1. tetragonal Sc2TiN3 (No. 139): SCAN+rVV10 density of electronic states g(E) within roughly 0.4 eV on either side of the Fermi level 0.229 states/eV per atom
2. orthorhombic Cd6STe5 (No. 21), Sb substituting for Te (site 1 of 3), 1 out of 20: HSE06 theoretical largest gap near EF 0.752 eV, total spin moment per cell 1 Bohr magnetons, maximum spin magnetic moment on a single atom 0.344 Bohr magnetons
3. monoclinic Sc3GeTe2 (No. 15), Si substituting for Ge, 1 out of 6: PBEsol density of electronic states g(E) within roughly 0.4 eV on either side of the Fermi level 0.386 states/eV per atom
4. monoclinic CoPS3 (cobalt phosphorus trisulfide) (No. 12): LDA density of electronic states g(E) within roughly 0.2 eV on either side of the Fermi level 0.537 states/eV per atom
5. hexagonal Li2Ba2SbBi(11-20) slab (No. 187), slab thickness = 12.3 Å: LDA ionization potential 3.49 eV
6. hexagonal Cd3SSe2(10-10) slab (No. 186), slab thickness = 11.0 Å: LDA (remark: doubtful: it includes the strain energy of another functional's geometry) surface energy γ 0.39 J/m^2
7. RuNi4Al5 (P4/m), neutral Al vacancy (14-fold site), 30-atom cell: HSE06 density of electronic states g(E) within roughly 0.4 eV on either side of the Fermi level 0.351 states/eV per atom
8. cubic TaCo2Al (No. 225), Mn substituting for Al, 1 out of 8: r²SCAN+rVV10 density of electronic states g(E) within roughly 0.4 eV on either side of the Fermi level 0.238 states/eV per atom, spin polarization near the Fermi level 97.22 %, total spin moment per cell 20 Bohr magnetons, maximum spin magnetic moment on a single atom 3.629 Bohr magnetons
9. CdIn4P4S (R3m), Al substituting for In (site 4 of 4), 1 in 16: r2SCAN substitution energy E_sub -0.63 eV
10. Ba3SiO (Pnma), (001) surface, 11.1 Å film: optB88-vdW (remark: doubtful: it includes the strain energy of another functional's geometry) surface energy γ 0.75 J/m^2
11. tetragonal U2N2Te(101) slab (No. 139), slab thickness = 11.0 Å: PBEsol+SOC density of electronic states g(E) within roughly 0.2 eV on either side of the Fermi level 1.675 states/eV per atom, maximum spin magnetic moment on a single atom 1.621 Bohr magnetons, largest orbital moment magnitude on any atom 2.580 Bohr magnetons
12. monoclinic Ir3Rh3Co10 (No. 5): PBEsol density of electronic states g(E) within roughly 0.4 eV on either side of the Fermi level 1.499 states/eV per atom, spin polarization near the Fermi level -12.38 %, maximum spin magnetic moment on a single atom 1.401 Bohr magnetons, mixing energy relative to Rh3Co5 and Ir3Co5 in the I-4m2 structure -1.357 meV per atom
13. orthorhombic MoNi5(100) slab (No. 65), slab thickness = 7.1 Å: vdW-DF-C09 electron work function 4.45 eV
14. tetragonal Ni3Ga2Al (No. 123): HSE12 theoretical VBM–CBM gap 0.00 eV
15. Sb2SeTe2 (P-1): rVV10 softest optical mode frequency at q = 0 (negative if unstable) 36.75 1/cm
16. Pt5Se4 (P21/c): r2SCAN mean atomic volume 18.8 Å3/atom [experiment: volume = 18.35 Å³/atom (diffraction)]
17. monoclinic RuSbAs(010) slab (No. 14), slab thickness = 16.1 Å: HSE06 (remark: doubtful: it includes the strain energy of another functional's geometry) surface energy γ 1.34 J/m^2
18. trigonal IrCo4Ag3(11-20) slab (No. 156), slab thickness = 4.0 Å: r²SCAN+rVV10 (remark: doubtful) spin polarization near the Fermi level -34.85 %
19. Zr2PdAl (P4/mmm), (110) surface, 6.4 Å film: PBEsol electron work function 3.93 eV
20. monoclinic Pd3CuAgSb (No. 6): PET-OMAD-S (machine-learned potential) mean atomic volume 15.4 Å3/atom
21. tetragonal Ca2Au3Ga4Al (No. 115), neutral interstitial O atom, 30-site supercell: r²SCAN+rVV10 density of electronic states g(E) within roughly 0.4 eV on either side of the Fermi level 0.378 states/eV per atom
22. tetragonal Hf2VC3 (No. 139): HSE12s+SOC theoretical VBM–CBM gap 0.00 eV
23. monoclinic LaCu2Bi2S2O4 (No. 12), I substituting for S, 1 out of 8: r²SCAN+D3(BJ)-ATM density of electronic states g(E) within roughly 0.4 eV on either side of the Fermi level 0.273 states/eV per atom
24. tetragonal Sr4Mg5La(110) slab (No. 123), slab thickness = 11.5 Å: r2SCAN surface energy γ 0.56 J/m^2